First-principles data

Crystal  Space group  System  Method  Volume [Å³ per atom]  observed
NbV  Pm-3m  -  r2SCAN meta-GGA  15.7  -
TaVW2  P4/mmm  -  r2SCAN meta-GGA  15.7  -
Ga₂PSb  P-4m2  -  DFT (PBEsol)  24.0  -
Cu₃Pt  P-6m2  -  RPBE  13.6  -
TiP-type zirconium monoarsenide  -  at 4 GPa  r2SCAN meta-GGA  19.9  ZrAs (P63/mmc) at ambient pressure: volume = 20.16 Å³/atom (diffraction)
Al₂AsSb  P-4m2  ε_biax = +1.5% in the (001) plane  DFT (PBEsol)  26.3  -
Ta₂CSi  Pmm2  -  DFT (PBEsol)  14.2  -
Al₂LaSb₂  P-3m1  -  DFT (PBEsol)  26.1  -
AlB2-type TiB2  P6/mmm  -  DFT (PBE)  8.6  volume = 8.59 Å³/atom (diffraction)
galena (lead sulphide)  -  at 4.5 GPa  SevenNet-0 (machine-learned potential)  25.1  PbS (Fm-3m) at ambient pressure: volume = 26.06 Å³/atom (250 K, diffraction)
Mo₃Ag  P4/mmm  -  r2SCAN meta-GGA  16.1  -
MgO  Fm-3m  at 12 GPa  PBE+D3(BJ)  8.7  MgO (Fm-3m) at ambient pressure: volume = 9.34 Å³/atom (296 K, diffraction)
lithium borocarbide  P6₃/mmc  at 12 GPa  DFT (PBEsol)  6.9  -
alpha-Ga2O3  R-3c  at 12 GPa  GFN1-xTB (tight binding)  9.7  Ga2O3 (C2/m) at ambient pressure: volume = 10.44 Å³/atom (273 K, diffraction)
Co₃LuB₂  P6/mmm  -  DFT (PBEsol)  10.3  volume = 10.77 Å³/atom (diffraction)
AlB2-type lutetium diboride  -  -  DFT-LDA  10.6  volume = 11.26 Å³/atom (diffraction)
Al₄PSb₃  R3m  -  PET-OMat-S (machine-learned potential)  27.7  -
wurtzite zinc(II) selenide  P6₃mc  -  r2SCAN meta-GGA  22.7  volume = 22.39 Å³/atom (diffraction)
hexagonal hafnium diboride  -  -  PET-MAD-S 1.6 (machine-learned potential)  9.8  volume = 9.90 Å³/atom (diffraction)
α-nickel monosulfide  -  uniaxial [1-100] strain of -2.4%  DFT (PBEsol)  12.7  unstrained NiS (P63/mmc): volume = 13.60 Å³/atom (diffraction)
anatase titania  -  -  Buckingham (force field)  11.3  volume = 12.01 Å³/atom (diffraction)
CdMg₂  Fm-3m  -  DFT-LDA  23.6  -
Sn₂CuNi  P-3m1  -  MACE-MPA-0 (machine-learned potential)  18.4  -
gallium(III) phosphide  -  -  DFT (PBEsol)  20.1  volume = 20.24 Å³/atom (diffraction)